## trigonal ZrWSe<sub>2</sub>Te<sub>2</sub> (P3m1)
rVV10 results
bulk elastic modulus: 36 GPa

## rhombohedral Mg<sub>2</sub>STe (R3m)
PBEsol on HSE06 bands with spin–orbit coupling results
remark: doubtful
c-axis hole mobility at 300 K: 1.485 cm²/Vs

## MgCd4S2Se3 (R3m), -4.5% uniaxial strain along [0001], other dimensions held
HSE06 results
calculated energy band gap: 1.98 eV

## GaB2P3 (Imm2)
PBEsol results
a-axis length: 3.370 Å
lattice parameter b: 10.20 Å
c: 4.879 Å
density ρ: 3.650 g/cm3
average nearest-neighbor distance ⟨d<sub>NN</sub>⟩: 2.025 Å

## tetragonal DyRuAsO (P4/nmm)
PBEsol results
volume per atom: 15.9 Å3/atom
expt.: volume 16.20 Å³/atom (295 K, diffraction)

## cubic MgPbF<sub>6</sub> (Fm-3m)
PBEsol results
volume per atom: 16.7 Å3/atom
expt.: MgPbF6 (R-3): volume 13.88 Å³/atom (diffraction)

## cubic CdZnSc<sub>4</sub>O<sub>8</sub> (F-43m), on the lattice of CdZnIn4O8
LDA results
calculated minimum direct band gap: 2.682 eV

## HfS2 (C2/m)
HSE06+D3(BJ) results
volume per atom: 21.5 Å3/atom

## CdBi3N (Pm-3m)
PBEsol results
volume per atom: 23.9 Å3/atom

## rhombohedral Ba<sub>2</sub>CuAl<sub>2</sub> (R-3m)
HSE06 results
E<sub>form</sub>: -0.20 eV/atom

## cubic Ba<sub>2</sub>SbAsO<sub>6</sub> (Fm-3m)
HSE06 results
volume per atom: 13.9 Å3/atom

## Zr2SnPtSe4Te4 (Cm)
rVV10 results
E<sub>form</sub>: -0.63 eV/atom

## rhombohedral Rb<sub>3</sub>WO<sub>3</sub>F<sub>3</sub> (R3)
PBEsol results
static dielectric constant: 7.7

## rhombohedral Rh<sub>2</sub>Cu<sub>3</sub> (R-3m), on the lattice of Au2Cu3
optB88-vdW results
magnetization M: 0.37 Bohr magnetons per atom

## monoclinic Cu<sub>2</sub>CdSiTe<sub>3</sub>Se (Cm)
r2SCAN results
volume per atom: 26.5 Å3/atom

## Ca2ZnO3 (C2/m)
r2SCAN results
remark: without LO-TO splitting
highest phonon wavenumber at q = 0 (without LO–TO splitting): 518 cm⁻¹